{"formula": "B1 SrS", "xc": "r2SCAN+D4", "remark": "without LO-TO splitting", "top optical phonon [cm⁻¹]": 188, "experiment": "zone-centre TO phonon 194 cm⁻¹ (NaCl type)"}
{"formula": "spinel Sn3N4", "sg": "Fd-3m", "xc": "rev-vdW-DF2", "lattice constant a [Å]": 9.098, "experiment": "a = 9.037 Å (powder, neutron diffraction)"}